DFT results

3C-silicon carbide
functional: GGA-PBE
longitudinal speed of sound in a polycrystal: 12.06 km/s
transverse speed of sound in a polycrystal: 7.668 km/s
elastic Debye temperature: 1147 K
measured: longitudinal speed of sound = 11.2 km/s (cubic), Debye temperature = 1200 K (3C, 300 K); SiC (phase not stated): transverse speed of sound = 7.54 km/s (ceramic, armour-grade tile, density 3.152 g/cm3, ultrasonic)

CoPdNi (#107)
functional: GGA-PBEsol
longitudinal speed of sound in a polycrystal: 5.785 km/s
transverse speed of sound in a polycrystal: 3.069 km/s
elastic Debye temperature: 447.3 K

cubic strontium hafnate
functional: GGA-PBE
longitudinal speed of sound in a polycrystal: 6.356 km/s
transverse speed of sound in a polycrystal: 3.679 km/s
elastic Debye temperature: 500.1 K
measured: SrHfO3 (orthorhombic perovskite, Pnma): longitudinal speed of sound = 6118 m/s (ceramic, 298 K, 91% dense, ultrasonic pulse-echo), transverse speed of sound = 3531 m/s (ceramic, 298 K, 91% dense, ultrasonic pulse-echo), Debye temperature = 490 K (ceramic, from elastic constants, 91% dense, ultrasonic pulse-echo)

ZB indium phosphide
functional: SevenNet-0 (machine-learned potential)
longitudinal speed of sound in a polycrystal: 4.668 km/s
transverse speed of sound in a polycrystal: 2.603 km/s
elastic Debye temperature: 289.7 K
measured: longitudinal speed of sound = 5.13 km/s, transverse speed of sound = 3.1 km/s, Debye temperature = 321 K (zincblende, 0 K)

gallium antimonide-I
functional: LDA
longitudinal speed of sound in a polycrystal: 4.119 km/s
transverse speed of sound in a polycrystal: 2.365 km/s
elastic Debye temperature: 257.1 K
measured: longitudinal speed of sound = 4.26 km/s (298 K), transverse speed of sound = 2.52 km/s, Debye temperature = 266 K (zincblende, 300 K)

ordered Sn0.75Si0.25C (#215)
functional: MACE-MPA-0 (machine-learned potential)
longitudinal speed of sound in a polycrystal: 6.389 km/s
transverse speed of sound in a polycrystal: 3.277 km/s
elastic Debye temperature: 445.3 K

ordered CaBr0.5Cl1.5 (#6)
functional: GGA-PBEsol
longitudinal speed of sound in a polycrystal: 3.826 km/s
transverse speed of sound in a polycrystal: 2.136 km/s
elastic Debye temperature: 231.9 K

Fe5PtNi4 (#47)
functional: GGA-PBE
longitudinal speed of sound in a polycrystal: 5.562 km/s
transverse speed of sound in a polycrystal: 2.960 km/s
elastic Debye temperature: 431.0 K

B4AlSbAs4 (#8)
functional: PET-OMAD-S (machine-learned potential)
longitudinal speed of sound in a polycrystal: 6.343 km/s
transverse speed of sound in a polycrystal: 3.785 km/s
elastic Debye temperature: 494.3 K

zinc-blende SiGe (F-43m)
functional: GFN1-xTB (tight binding)
longitudinal speed of sound in a polycrystal: 5.967 km/s
transverse speed of sound in a polycrystal: 3.294 km/s
elastic Debye temperature: 383.5 K

YSc3Cu4 (#229)
functional: GGA-PBEsol
longitudinal speed of sound in a polycrystal: 5.075 km/s
transverse speed of sound in a polycrystal: 2.687 km/s
elastic Debye temperature: 344.9 K

Ga2AlInAsSb3 (#8)
functional: PET-OMat-S (machine-learned potential)
longitudinal speed of sound in a polycrystal: 3.997 km/s
transverse speed of sound in a polycrystal: 2.264 km/s
elastic Debye temperature: 241.6 K

In3Ga3P3Sb2As (Cm)
functional: PET-OMAD-S (machine-learned potential)
longitudinal speed of sound in a polycrystal: 4.276 km/s
transverse speed of sound in a polycrystal: 2.338 km/s
elastic Debye temperature: 262.8 K

HgTe (F-43m)
functional: PET-OMAD-S (machine-learned potential)
longitudinal speed of sound in a polycrystal: 2.497 km/s
transverse speed of sound in a polycrystal: 1.052 km/s
elastic Debye temperature: 108.6 K
measured: longitudinal speed of sound = 2.76 km/s (298 K), Debye temperature = 147.5 K

fcc copper
functional: PET-MAD-S 1.6 (machine-learned potential)
longitudinal speed of sound in a polycrystal: 4.554 km/s
transverse speed of sound in a polycrystal: 2.192 km/s
elastic Debye temperature: 325.5 K
measured: longitudinal speed of sound = 4700 m/s (typical value), transverse speed of sound = 2.325 km/s (polycrystal, 295 K), Debye temperature = 315 K (3-layer polytype, calorimetric, Debye curve matched to heat capacity at half of 3R)

Ba2ZnTeO6 (#225)
functional: GGA-PBEsol
longitudinal speed of sound in a polycrystal: 5.537 km/s
transverse speed of sound in a polycrystal: 2.976 km/s
elastic Debye temperature: 416.9 K

ordered BaTe0.25Se0.75 (#221)
functional: PBE+D4
longitudinal speed of sound in a polycrystal: 3.555 km/s
transverse speed of sound in a polycrystal: 2.027 km/s
elastic Debye temperature: 200.2 K

rock salt yttrium bismuthide
functional: MACE-MPA-0 (machine-learned potential)
longitudinal speed of sound in a polycrystal: 3.455 km/s
transverse speed of sound in a polycrystal: 1.985 km/s
elastic Debye temperature: 206.8 K

rock salt gallium arsenide (#225)
functional: PET-OMat-S (machine-learned potential)
longitudinal speed of sound in a polycrystal: 3.733 km/s
transverse speed of sound in a polycrystal: 1.783 km/s
elastic Debye temperature: 221.7 K
measured: GaAs (F-43m): longitudinal speed of sound = 5.24 km/s, transverse speed of sound = 3.35 km/s (300 K), Debye temperature = 350 K

Sc3In4GaBAl3N12 (#143)
functional: GGA-PBEsol
longitudinal speed of sound in a polycrystal: 7.068 km/s
transverse speed of sound in a polycrystal: 3.643 km/s
elastic Debye temperature: 523.4 K

ordered AlAs0.75P0.25 (#215)
functional: MACE-MPA-0+D3(BJ) (machine-learned potential)
longitudinal speed of sound in a polycrystal: 6.463 km/s
transverse speed of sound in a polycrystal: 3.306 km/s
elastic Debye temperature: 393.2 K

Na3Y2InS6 (#12)
functional: GGA-PBEsol
longitudinal speed of sound in a polycrystal: 5.021 km/s
transverse speed of sound in a polycrystal: 2.915 km/s
elastic Debye temperature: 345.3 K

Ga6P3SbAs2 (#6)
functional: MACE-MPA-0 (machine-learned potential)
longitudinal speed of sound in a polycrystal: 4.971 km/s
transverse speed of sound in a polycrystal: 2.772 km/s
elastic Debye temperature: 322.7 K

cubic BAs (F-43m)
functional: AM05
longitudinal speed of sound in a polycrystal: 7.719 km/s
transverse speed of sound in a polycrystal: 4.961 km/s
elastic Debye temperature: 679.3 K
measured: Debye temperature = 800 K (zincblende)

Ga4Al4N2As5P (#8)
functional: MACE-MPA-0 (machine-learned potential)
longitudinal speed of sound in a polycrystal: 5.261 km/s
transverse speed of sound in a polycrystal: 2.780 km/s
elastic Debye temperature: 344.0 K

Ca3SiO (Pm-3m)
functional: MACE-MPA-0 (machine-learned potential)
longitudinal speed of sound in a polycrystal: 6.611 km/s
transverse speed of sound in a polycrystal: 4.003 km/s
elastic Debye temperature: 472.5 K

SrCaC2O6 (#148)
functional: GGA-PBEsol
longitudinal speed of sound in a polycrystal: 5.931 km/s
transverse speed of sound in a polycrystal: 2.927 km/s
elastic Debye temperature: 414.2 K